DFT results

formula; space group; case; theory; remark; result; experiment
W2TiZrN4; I-4m2; same cell size and shape as ZrTiNb2N4; DFT-PBE; -; density of states within about 0.2 eV of the Fermi level 0.580 states/eV per atom; -
Heusler InCu2Y; Fm-3m; -; DFT-PBEsol; -; "density of states within about 0.2 eV of the Fermi level 0.342 states/eV per atom; mean Fermi velocity 6.759 10⁵ m/s; shear modulus (Hill average) 42.88 GPa; Young's modulus (Hill average) 112.2 GPa; elastic constant C11 142.1 GPa; elastic constant C12 74.93 GPa"; -
Nb; Im-3m; at 4 GPa; vdW-DF-cx; -; "density of states within about 0.2 eV of the Fermi level 1.509 states/eV per atom; mean Fermi velocity 5.695 10⁵ m/s"; -
Co2RuTa; P4/mmm; -; DFT (LDA); -; "density of states within about 0.2 eV of the Fermi level 1.036 states/eV per atom; mean Fermi velocity 3.248 10⁵ m/s"; -
HfN; Fm-3m; same cell size and shape as HfC; DFT-PBEsol; -; "density of states within about 0.2 eV of the Fermi level 0.328 states/eV per atom; mean Fermi velocity 10.34 10⁵ m/s; Drude plasma energy (mean over directions) 8.823 eV; resistivity times mean free path, ρλ (mean over directions) 6.835 10⁻¹⁶ Ω m²"; HfN (Fm-3m): plasma energy 8.01 eV (film, 295 K, Drude-Lorentz fit to published optical spectra)
AuIn2Sn; P-6m2; -; vdW-DF-cx; -; density of states within about 0.2 eV of the Fermi level 0.405 states/eV per atom; -
hexagonal close-packed Lu; -; +2% strain along [0001], no Poisson relaxation; DFT-r2SCAN; -; "density of states within about 0.2 eV of the Fermi level 1.734 states/eV per atom; mean Fermi velocity 2.897 10⁵ m/s; Drude plasma energy (mean over directions) 3.977 eV; Drude plasma energy (in the basal plane) 3.252 eV; Drude plasma energy (along c) 5.128 eV; resistivity times mean free path, ρλ (mean over directions) 10.14 10⁻¹⁶ Ω m²"; -
AlCu; P2/m; -; WC; -; density of states within about 0.2 eV of the Fermi level 0.326 states/eV per atom; -
L12 TiPd3; Pm-3m; +0.8% uniaxial strain along [001]; vdW-DF-cx; doubtful; density of states within about 0.2 eV of the Fermi level 0.351 states/eV per atom; -
AlTi2N; P63/mmc; -; DFT (LDA); -; density of states within about 0.2 eV of the Fermi level 0.464 states/eV per atom; -
CuCaSb; P63/mmc; -; PBE+rVV10L; doubtful; density of states within about 0.2 eV of the Fermi level 0.090 states/eV per atom; -
rock-salt YSe; Fm-3m; -; DFT (LDA); -; "density of states within about 0.2 eV of the Fermi level 0.478 states/eV per atom; mean Fermi velocity 8.730 10⁵ m/s"; -